compound, symmetry, system, measured, functional, cell volume per atom [Å³/atom]
RbNbO3, P-1, -, volume 17.24 Å³/atom (diffraction), DFT-PBE, 18
LiRhGe, Pnma, -, -, DFT-r2SCAN, 16
Ag3Sb (silver antimonide), P4/nmm, -, Ag3Sb (Pmm2): volume 18.93 Å³/atom (diffraction), DFT-r2SCAN, 20
Tl3VO4 (thallium(I) orthovanadate), Imm2, -, -, DFT-r2SCAN, 20
KLaHf2O6 (potassium lanthanum hafnium oxide), I-42m, -, -, DFT-r2SCAN, 14
KYTe2 (potassium yttrium telluride), R-3m, -, -, DFT-PBE, 36
Zn2AlPN4, I-42m, -, -, r²SCANh, 10
InTaF6 (indium tantalum fluoride), Fm-3m, -, -, DFT-PBE, 27
CsFeO2 (cesium iron oxide), C2/c, -, -, r²SCAN+U, 21
NiMoO(PO4), C2/c, -, -, DFT-r2SCAN, 11
BeCO3 (beryllium carbonate), Pna21, -, -, PBE0, 11
RbK3Pt2C4 (rubidium potassium platinum carbide), P63mc, -, -, DFT-r2SCAN, 24
Bi2O2Se (bismuth oxyselenide), C2/m, -, Bi2O2Se (I4/mmm): volume 18.49 Å³/atom (diffraction), HSE06+D3, 20
CrAl4 intermetallic, I4/m, -, -, DFT-r2SCAN, 15
Tl2Cu6Zn2Te9, Immm, -, -, DFT-r2SCAN, 26
NiCoFe4O8 (nickel cobalt iron oxide), C2/m, -, -, r²SCAN+U, 10
BaCrS2 (barium chromium sulfide), P4/nmm, -, -, DFT-r2SCAN, 24
Li5Ni2Fe2O10 (lithium nickel iron oxide), C2, -, -, r²SCAN+U, 9
LiCo7O8, I4/mmm, -, -, r²SCAN+U, 9
PdAs2O6 (palladium metaarsenate), P-31m, -, -, r²SCANh, 10
W6Ni9Be14, Fm-3m, no spin, -, DFT-r2SCAN, 10
double perovskite Cs2AgInF6, -, -, -, DFT-HSE06, 19
Rh2O3 (rhodium sesquioxide), P3m1, -, -, DFT-r2SCAN, 12
BaPd2P4 (barium palladium phosphide), I4/mmm, -, -, DFT-r2SCAN, 20
ordered Ba0.25Ca0.75O, I4/mmm, -, -, DFT-HSE06, 16
CrF4 (chromium tetrafluoride), P21/c, -, CrF4 (C2/c): volume 12.42 Å³/atom (diffraction), r²SCAN+U, 12
PdPoF4, I4/mcm, no spin, -, r²SCAN+rVV10, 15
Ra2YNbO6 (radium yttrium niobium oxide), Fm-3m, -, -, r²SCANh, 15
Cr2SbO6, P42/mnm, -, -, DFT-PBE, 11
SrBe3O4, P-62c, -, volume 10.21 Å³/atom (diffraction), DFT-HSE06, 10
K2Na2OCl2, I4/mmm, -, -, DFT-r2SCAN, 23
Er2CuO4, I4/mmm, -, -, DFT-r2SCAN, 12